DFT results

## AgSrPO4 (Cmcm, no. 63)
MACE-MPA-0+D3(BJ) (machine-learned potential) results
remark: without LO-TO splitting
maximum zone-center phonon frequency (no LO-TO splitting): 1009 1/cm

## TiZrHf2N4 (Cmmm, no. 65)
PET-OMat-S (machine-learned potential) results
V/N: 11 Å³/atom

## CdNi (P-6m2, no. 187)
PBEsol results
density of states at the Fermi level: 0.771 states/eV per atom

## RbCl (Pm-3m, no. 221), (110)-plane biaxial strain: +1%, cell clamped out of plane
PBEsol results
remark: doubtful
orientationally averaged effective hole mass (harmonic average): 1.415 m₀

## SnTiO4 (Cmmm, no. 65)
LDA results
crystal density: 5.786 g/cc
average distance from each atom to its closest neighbor: 1.964 Å
lattice parameter a: 6.578 Å
b: 6.595 Å
length of lattice vector c: 3.051 Å
Ti-site bond length averaged over the 6 nearest neighbours: 1.954 Å

## chalcopyrite AlCuS2, under uniaxial strain of -1% in the [100] direction
revPBE+D3(BJ) results
orientationally averaged effective hole mass (harmonic average): 0.738 m₀
measured: unstrained AlCuS2 (I-42d): hole mass = 1.1 m_e (single crystal, heavy holes, topmost valence band V1, from exciton translation mass 1.0-1.3, exciton reflectivity analysis)

## SnIn2Au3 (C2/m, no. 12)
PET-OMAD-S (machine-learned potential) results
VRH shear modulus G: 9.92 GPa
Hill Young's modulus E_H: 28.60 GPa

## GaInN2 (P3m1, no. 156), (0001) plane strained biaxially by -1%
GLLB-SC results
calculated lowest direct band-gap energy E_dir: 1.054 eV
measured: In0.5Ga0.5N (alloy, wurtzite, P63mc): band gap = 1.75 eV (film, 295 K, optical absorption)

## Ge2Ga2Te5 (P-3m1, no. 164), (0001) plane strained biaxially by +1.2%
rev-vdW-DF2 results
lattice parameter a: 4.171 Å
length of lattice vector c: 16.34 Å
crystal density: 6.224 g/cc
average distance from each atom to its closest neighbor: 2.855 Å
d_min(Te–first shell): 2.763 Å
d_max from Te to its first coordination shell: 3.101 Å

## chalcopyrite GaCuS2, starting from the monoclinic Cc structure
revPBE+D3(BJ) results
V/N: 18 Å³/atom
measured: volume = 18.75 Å³/atom (diffraction)

## NaN3 (C2/m), at 1.5 GPa
GLLB-SC results
CBM effective mass: 1.22 m₀

## NaNS2 (Imm2, no. 44)
PBE results
ΔH_f: 0.0 eV per atom

## InBNSb (P3m1)
PET-OMat-S (machine-learned potential) results
V/N: 18 Å³/atom

## AuBSe2 (P3m1, no. 156), (0001) plane strained biaxially by -4.5%
WC results
remark: doubtful
mean Fermi speed: 10.63 10⁵ m/s

## W3GeSi5 (Cm), -3% biaxial strain in the (010) plane
PBEsol results
energy relative to the unstrained structure: 49.15 meV atom⁻¹
average of the two in-plane principal stresses (tension taken as positive): -20.59 GPa

## MnSr3Ge2O9 (C2/c, no. 15)
PBE+U results
V/N: 17 Å³/atom